Calculated properties

Q: What does PET-OMat-S (machine-learned potential) give for Zr2N2Te in Immm (+3% biaxial strain in the (001) plane)?
A: The energy relative to the unstrained cell is 25.47 meV/atom and the mean in-plane stress, positive in tension is 6.775 GPa.

Q: What does LDA (VWN) give for FePt2Ni in P4/mmm?
A: The density of states within about 0.2 eV of the Fermi level is 0.996 states/eV per atom, the mean Fermi velocity is 2.931 10⁵ m/s, the spin polarisation near the Fermi level is -55.84 % and the largest spin moment on one atom is 3.097 μB.

Q: What does PET-MAD-S 1.6 (machine-learned potential) give for La3IrNi2Pb3 in P-62m (-0.75% biaxial strain in the (0001) plane)?
A: The energy relative to the unstrained cell is 0.947 meV/atom and the mean in-plane stress, positive in tension is -0.882 GPa.

Task: estimate the PET-MAD-S 1.6+D3(BJ) (machine-learned potential) result for Cd2Hg3Te5 in R3m.
Answer: elastic constant C44 6.99 GPa, Poisson's ratio (Hill average) 0.396, longitudinal speed of sound in a polycrystal 2.754 km/s, transverse speed of sound in a polycrystal 1.145 km/s and elastic Debye temperature 118.2 K

Q: What does BEEF-vdW give for InAuNi4 in C2/m (at 7.5 GPa)?
A: The density of states within about 0.2 eV of the Fermi level is 1.228 states/eV per atom.

Task: estimate the DFT-PBEsol result for Fe3Si2 in R-3m.
Answer: net magnetic moment 0.92 μB per atom

Q: What does DFT-PBEsol give for TiCo3 in R-3m?
A: The density of states within about 0.4 eV of the Fermi level is 1.295 states/eV per atom, the spin polarisation near the Fermi level is -45.79 % and the largest spin moment on one atom is 1.032 μB.

Task: estimate the DFT (LDA) result for CdK2 in P6/mmm (remark: without LO-TO splitting).
Answer: highest zone-center phonon frequency 125 cm⁻¹

Q: What does SevenNet-l3i5 (machine-learned potential) give for Au4PtSr in P-6m2?
A: The elastic constant C44 is 31.93 GPa, the Poisson's ratio (Hill average) is 0.368, the longitudinal speed of sound in a polycrystal is 3.243 km/s, the transverse speed of sound in a polycrystal is 1.481 km/s and the elastic Debye temperature is 178.9 K.

Q: What does vdW-DF-cx give for IrSrBa2S6 in Fm-3m (remark: doubtful: a missing or small moment may come from starting with too little spin, or none)?
A: The calculated band gap is 0.00 eV.

Q: What does mBEEF give for infinite-layer NiYO2 (remark: doubtful)?
A: The largest spin moment on one atom is 0.942 μB.

Q: What does hybrid DFT (HSE06) give for Be2C in Fm-3m?
A: The formation energy is -0.32 eV per atom.
Experimentally, it has a formation enthalpy of -117 kJ/mol (298 K, solution calorimetry in hydrochloric acid).

Q: What does DFT (r2SCAN) give for ThSi2-type BaGe2 in I41/amd?
A: The bulk modulus is 44 GPa.

Task: estimate the DFT (r2SCAN) result for V2MgO5 in Cmcm (+1.12% shear strain between [001] and [100]).
Answer: largest spin moment on one atom 1.024 μB, energy relative to the unstrained cell 0.454 meV/atom and shear stress 0.984 GPa

Q: What does r2SCAN+D3(BJ) give for 1T-VS2 in P-3m1 (-1.5% biaxial strain in the (10-10) plane)?
A: The lattice constant c is 5.692 Å, the density is 3.885 g/cm³, the mean distance to the nearest neighbour is 2.325 Å, the shortest distance from V to its first shell of neighbours is 2.325 Å, the longest distance from V to its first shell of neighbours is 2.337 Å and the strain normal to the (10-10) plane is 0.398 %.
Measurements on unstrained VS2 (P-3m1) find a = 3.22, c = 5.75 Å.

Q: What does hybrid DFT (HSE06) give for MgGeO3 in Pnma (on the lattice of MgSiO3)?
A: The calculated band gap is 6.61 eV.
Experimentally, unstrained MgGeO3 (Pbca) has an optical gap of 5.68 eV (polycrystal, 295 K, diffuse reflectance).